compound & symmetry & system & functional & average volume per atom [Å³ per atom] & experiment \\
\hline
MnFeTe2 & P-3m1 & +0.5% strain applied along the [0001] axis & PBE & 19.8 & - \\
Ga4Al2P3Sb3 & P-4m2 & - & LDA & 23.6 & - \\
ZrNbO4 & R-3m & -2.25% uniaxial strain along [11-20] & PBEsol & 10.4 & - \\
ordered In0.8Ga0.2As & Imm2 & - & PBEsol & 27.1 & - \\
fcc molybdenum & - & - & PBEsol & 15.5 & Mo (Im-3m): volume = 15.59 Å³/atom (diffraction) \\
Cs2CuScCl6 & P-3m1 & - & PBEsol & 26.7 & - \\
ordered InSe0.5S0.5 & P-6m2 & - & PBE+D3(BJ) & 27.7 & - \\
InCuO & Cmme & - & PBE & 18.7 & - \\
WTeO6 & Fm-3m & - & PBEsol & 13.6 & - \\
ordered Cd0.5Zn0.5O & P4/nmm & - & rev-vdW-DF2 & 14.3 & - \\
Ba2ZrTiO6 & P4/mmm & - & PBE & 14.3 & - \\
HfZrGe2O8 & Pmm2 & at p = 4 GPa & PBE+D3(BJ) & 10.4 & - \\